Calculations on Na₂CdPbO₄ (P2/m) with WC yield a volume of 13.3 Å³ per atom.
With vdW-DF3-opt1, we obtain for scheelite-type calcium molybdenum oxide (I4₁/a) a volume of 12.7 Å³ per atom. Measurements on CaMoO4 (I41/a) find a volume of 12.98 Å³/atom (diffraction).
Calculations on C₃S₈ (P-1) (at a pressure of 4.5 GPa) with HSE06+D3(BJ) yield a volume of 16.6 Å³ per atom. Experiment gives C3S8 (P-1) at ambient pressure a volume of 20.98 Å³/atom (diffraction).
Calculations on TaW4MoN6 (P-6m2) with MACE-MPA-0 (machine-learned potential) yield a volume of 10.1 Å³ per atom.
With DFT-PBEsol, we obtain for Mn2Rh3Ge (P-3m1) (at 3 GPa) a volume of 13.3 Å³ per atom.
Calculations on Pb₃Se₂Te (P31m) with DFT-PBEsol yield a volume of 37.3 Å³ per atom.
Calculations on potassium niobium oxide (KNbO₃) (Pm-3m) (ε_[001] = +2%, uniaxial) with DFT (r2SCAN) yield a volume of 12.9 Å³ per atom. Experiment gives unstrained KNbO3 (P4mm) a volume of 12.98 Å³/atom (diffraction).
With DFT (r2SCAN), we obtain for Hg₃Zn₃Se₅Te (P3m1) a volume of 27.1 Å³ per atom.
With PET-OMat-S (machine-learned potential), we obtain for Eu2BiSb2 (Immm) (+2% uniaxial strain along [010]) a volume of 32.3 Å³ per atom.
With DFT (r2SCAN), we obtain for Zr₂Te (Cmcm) ((010) in-plane biaxial strain of +3%) a volume of 23.2 Å³ per atom.
Calculations on C₆N₆O₃ (P2₁) (at a pressure of 6 GPa) with r²SCAN+D4 yield a volume of 10.2 Å³ per atom.
With MEAM (force field), we obtain for V5Co (Cmmm) a volume of 13.1 Å³ per atom.